Simulation summary

We ran r2SCAN+rVV10 on the (031) face of NbICl₃ (#71) and found that its surface energy is 0.13 J/m². When Zr₅Al intermetallic (#65) is calculated with r2SCAN with the coupling to phonons, the Sommerfeld coefficient γ in r2SCAN is 35.72 mJ/(mol K²). We ran r2SCAN+rVV10 on RePd₃ intermetallic (#187) and found that its bulk modulus is 238 GPa. Measurements on Si2ON2 (Cmc21) find a formation enthalpy of -888 kJ/mol, or -1.84 eV/atom (powder, 298.15 K, Knudsen-cell mass spectrometry). We ran optB86b-vdW on Si2ON2 (Cmc21) and found that its formation energy is -1.73 eV per atom. When ZrCoGe₂ (zirconium cobalt germanide) (#63) is calculated with r2SCAN+rVV10, the plasma frequency along a is 4.95 eV, the plasma frequency along b is 2.61 eV, the plasma frequency along c is 4.04 eV and the highest plasma frequency of any direction is 4.95 eV. When Zr₄TaC₄ (zirconium tantalum carbide) (#87) is calculated with isotropic Eliashberg theory in PBEsol, the superconducting temperature by isotropic Eliashberg theory is 3.0 K. When the (100) face of Sc₂W₃O₁₂ (scandium tungsten oxide) (#60) is calculated with r²SCAN, the ionization energy is 8.49 eV. When CuGaSeS (Cc) (temperature: 300, bands: hse06, carriers: electrons, doping: 19) is calculated with AMSET without the carriers' screening of phonons (r2SCAN's bands fitted to HSE06's, with spin-orbit coupling), the mobility of electrons at 300 K by AMSET is 708 cm²/(V s), the mobility of electrons at 300 K by AMSET along the second-best axis is 697 cm²/(V s), the share of polar phonons in the pure crystal's scattering of electrons at 300 K is 94 %, the rate at which polar phonons scatter electrons in the pure crystal at 300 K is 14.1 per ps, the mobility with 10¹⁹ electrons per cm³ at 300 K by AMSET is 268 cm²/(V s) and the conductivity with 10¹⁹ electrons per cm³ at 300 K by AMSET is 430 S/cm. We ran phonons alone in r2SCAN, at 300 K on CaIn7 (Fm-3m) and found that its mean free path of electrons at 300 K in r2SCAN is 4.6 nm. When AgCdInPo3 (Cm) (temperature: 300) is calculated with Boltzmann equation in PET-MAD, on a structure that the potential relaxed and DFT didn't (remark: without scattering by electrons; metallic, and in good metals electrons carry most of the heat; the lattice part leaves out scattering by electrons, so may be too high), the mean lattice thermal conductivity at 300 K by the Boltzmann equation in a learned potential is 1.73 W/(m K), the lattice thermal conductivity in its best direction at 300 K by the Boltzmann equation in a learned potential is 1.83 W/(m K), the lattice thermal conductivity in its worst direction at 300 K by the Boltzmann equation in a learned potential is 1.63 W/(m K), the ratio of the best direction's lattice thermal conductivity to the worst's at 300 K by the Boltzmann equation in a learned potential is 1.12, the mean lattice thermal conductivity with one isotope of each element at 300 K by the Boltzmann equation in a learned potential is 1.73 W/(m K) and the lattice thermal conductivity along a at 300 K by the Boltzmann equation in a learned potential is 1.79 W/(m K). When TbCoSi₃ (terbium cobalt silicide) (#107) is calculated with r²SCAN, the phonon-limited resistivity at 300 K along the best direction in r2SCAN is 20.08 μΩ cm. We ran r2SCAN+rVV10 on the (111) surface of AgSnTe2 (P4/mmm) (remark: perhaps lowered by a distortion) and found that its surface energy is 0.44 J/m². We ran r²SCAN on HfAu (P4/nmm) and found that its bulk modulus is 153 GPa. We ran r²SCAN on the (0001) face of Sr₂Cd₆In intermetallic (#164) and found that its work function is 2.81 eV. We ran at 0 K, r2SCAN on Ga₂TeS₂ (#109) and found that its largest clamped Pockels coefficient r is 1.44 pm/V, its largest clamped n³r over the permittivity along the field is 2.61 pm/V and its clamped n³r in the best direction is 18.9 pm/V. We ran r²SCAN on CrRh₃ intermetallic (#187) and found that its density is 11.06 g/cm³, its energy above competing phases is 107 meV/atom, its cohesive energy is 5.00 eV/atom and its states at Fermi level is 1.26 per eV per atom.